Crystal  Symmetry  Case  Method  Remark  Result  lab value
NaCl-type TeZn  -  -  DFT-LDA  without LO-TO splitting  highest zone-center phonon 91 cm-1  TeZn (zinc blende, F-43m): highest zone-centre phonon 177 cm⁻¹ (single crystal, 300 K, off-resonance Raman)
anatase-type O2Sn  -  constrained to the ZrO2 lattice  HSE06 hybrid DFT  -  theoretical band gap 2.84 eV  O2Sn (P42/mnm): band gap 3.6 eV (n-type)
Ag2AsLi2Sb3Sn2  Fmm2, orthorhombic  -  GGA-PBE  -  density of states within about 0.2 eV of the Fermi level 0.174 states/eV per atom  -
Cd2S2SeZn  P3m1, trigonal  (0001) biaxial strain, ε = +0.75%  GGA-PBEsol  -  theoretical band gap 0.64 eV  -
PtPdTe2S2  Pm  -  DFT-LDA  -  theoretical band gap 0.00 eV  -
O3TaZn  Pm-3m, cubic  -  vdW-DF  without LO-TO splitting  highest zone-center phonon 519 cm-1  -
SrHf2W2S6  P4/mmm  -  PET-OMAD-S (machine-learned potential)  -  bulk modulus 102 GPa  -
CaO6SrTi2  I-42m, tetragonal  (001) biaxial strain, ε = -0.8%  GGA-PBEsol  -  volume 11.3 Å³/atom  -
CsLiCu2Br6  I-4m2  at 1.5 GPa  PET-OMat-S (machine-learned potential)  -  volume 27.6 Å³/atom  -
Se  P3121, trigonal  (0001) biaxial strain, ε = +1.5%  DFT-LDA  -  electron effective mass 0.08 m_e  -
TiNiAl2  Fm-3m  -  r2SCAN meta-GGA  -  density of states within about 0.2 eV of the Fermi level 0.637 states/eV per atom; mean Fermi velocity 3.202 10⁵ m/s; spin polarisation near the Fermi level 47.94 %; largest spin moment on one atom 1.187 μB  -
MnO8Pt3  C2/m, monoclinic  -  GGA-PBE  -  magnetic moment 0.25 μB/atom  -
O5PW  Pnma, orthorhombic  (001) biaxial strain, ε = +1%  GGA-PBEsol  doubtful  density of states within about 0.4 eV of the Fermi level 0.368 states/eV per atom  -
open-framework Si (Si24)  Cmcm, orthorhombic  under an applied pressure of 8 GPa  DFT-LDA  -  theoretical smallest direct gap 0.363 eV  Si (Cmcm) at ambient pressure: smallest direct gap 1.39 eV (powder, optical absorption edge)
ordered Mg0.25Zn0.75S  Amm2, orthorhombic  -  PET-MAD-S 1.6 (machine-learned potential)  -  formation energy -1.17 eV/atom  -
ordered Sn0.125Ge0.125Si0.75  Amm2, orthorhombic  uniaxially strained by +0.8% along [010]  r2SCAN meta-GGA  -  lattice constant a 3.958 Å; lattice constant b 7.995 Å; lattice constant c 11.20 Å; density 3.373 g/cm³; mean distance to the nearest neighbour 2.399 Å; shortest distance from Sn to its first shell of neighbours 2.518 Å  -
GaInS6Sc2  P-6m2, hexagonal  -  HSE06 hybrid DFT  -  theoretical band gap 1.12 eV  -
As3CdCsO6  R3, rhombohedral  -  r2SCAN meta-GGA  -  lattice constant a 9.793 Å; lattice constant c 7.989 Å; density 4.250 g/cm³; mean distance to the nearest neighbour 1.899 Å  -
Ni2Si3Zr3  Cmcm, orthorhombic  -  GGA-PBE  -  volume 15.7 Å³/atom  -
CdMgS3Zn  P3m1, trigonal  (0001) biaxial strain, ε = -1.2%  GGA-PBEsol  -  electron effective mass 0.17 m_e  -
FeSeTe  Pmn21, orthorhombic  uniaxially strained by -1.5% along [010]  PET-OMat-S (machine-learned potential)  -  volume 18.8 Å³/atom  -
O2PbPd  Imma, orthorhombic  uniaxially strained by +0.75% along [001]  GGA-PBE  -  lattice constant a 5.517 Å; lattice constant b 9.558 Å; lattice constant c 4.811 Å; density 9.049 g/cm³; mean distance to the nearest neighbour 2.141 Å; shortest distance from O to its first shell of neighbours 2.061 Å  O2PbPd (Imma): a = 5.463, b = 9.46, c = 4.66 Å (diffraction, on the paper's own axes)
Nb2O10TaV  Pm, monoclinic  -  GGA-PBEsol  -  theoretical band gap 1.60 eV  -
HfSnO4  Pmn21  at 2 GPa  GGA-PBEsol  -  electron effective mass 0.34 m_e  -